First-principles data

crystal; symmetry; case; method; result; measured
orthorhombic LiTaO2F2; Cmmm, No. 65; -; HSE06; computed band gap 5.6 eV; -
KMgH3; Pm-3m; -; HSE06; computed band gap 3.6 eV; -
rhombohedral Rb3LaF6; R3, No. 146; -; G0W0@r2SCAN; "least direct gap by G0W0 from r2SCAN 9.96 eV; excess of the least direct gap over the band gap by G0W0 from r2SCAN 0.03 eV"; -
CoSn-type RhPb; -; -; the RPA on formation and cohesion (on PBEsol's orbitals); "formation energy by the RPA -0.12 eV per atom; cohesive energy by the RPA 4.23 eV per atom"; formation enthalpy -33 kJ/mol (high-temperature direct synthesis calorimetry)
monoclinic KMnF4; C2/c, No. 15; -; r2SCAN+U; density 3.29 g/cm³; -
orthorhombic Li3CaAsTe; Pmc2_1, No. 26; -; r2SCAN; formation energy -1.2 eV/atom; -
ScZr2Ni9; R-3m; -; r2SCAN; volume 13 Å³/atom; -
orthorhombic ordered HgI1.5Br0.5; Pmm2, No. 25; -; HSE06; computed band gap 2.0 eV; -
rhombohedral La2Co14Zn3; R3m, No. 160; -; r2SCAN; "largest atomic moment 1.98 μB; magnetisation 1.01 T; size of the spin polarisation at Fermi level 64 %; lead of parallel spins over the best other order 57 meV per magnetic atom"; -
orthorhombic TbNiAl2; Cmcm, No. 63; -; r2SCAN; "shear modulus 62 GPa; Young's modulus 153 GPa"; -
Mn2TeO6; R3; -; r2SCAN+U; net magnetic moment 0.0 μB/atom; -
monoclinic EuO(OH); -; -; r2SCAN+rVV10; formation energy -2.5 eV/atom; -
demicheleite-(Cl) (BiSCl); Pnma; -; HSEsol; net magnetic moment 0.0 μB/atom; -
LaRh3In3; I4/mmm; -; r2SCAN; volume 20 Å³/atom; -
orthorhombic RbAuSe; Cmcm, No. 63; element: Rb; PBEsol, harmonic; "lowest optical phonon at Γ (negative if imaginary) by PBEsol 9 cm⁻¹; highest phonon at Γ without the LO shift by PBEsol 235 cm⁻¹; lowest phonon among the waves that double the cell (negative if imaginary) by PBEsol -10 cm⁻¹; most imaginary phonon (negative, or 0 if there is none) by PBEsol -10 cm⁻¹; top of the phonon spectrum by PBEsol 241 cm⁻¹"; -
triclinic CsYHfO4; P-1, No. 2; -; r2SCAN; volume 19 Å³/atom; -
monoclinic K2NiRhO6; C2/c, No. 15; -; r2SCAN+U; formation energy -1.1 eV/atom; -
monoclinic V4C2N; C2, No. 5; -; r2SCAN; formation energy -0.8 eV/atom; -
hexagonal URhIn; P-62m, No. 189; -; r2SCAN; net magnetic moment 0.0 μB/atom; -
hexagonal Lu2O2S; P6_3/mmc, No. 194; -; HSE06; computed band gap 4.0 eV; Lu2O2S (P-3m1): optical gap 4.48 eV (at an unstated temperature, by diffuse reflectance, on a powder)
orthorhombic SrCuVS3; Cmcm, No. 63; -; HSE06; computed least direct gap 1.01 eV; -
rhombohedral PdBi; R3, No. 146; -; the learned potential PET-MAD, at its own relaxed structure and not DFT's; "volume in a learned potential, at its own relaxed structure 21.72 Å³ per atom; formation energy in a learned potential, at its own relaxed structures -0.214 eV per atom; energy above rivals in a learned potential, at its own relaxed structures 89 meV per atom"; PdBi (P63/mmc): volume 22.04 Å³/atom (diffraction)
rhombohedral ordered CsBa0.5Sr0.5I3; R3, No. 146; -; r2SCAN+rVV10; formation energy -1.9 eV/atom; -
monoclinic LiAg2VO4; Pc, No. 7; -; HSE06; computed least direct gap 3.23 eV; -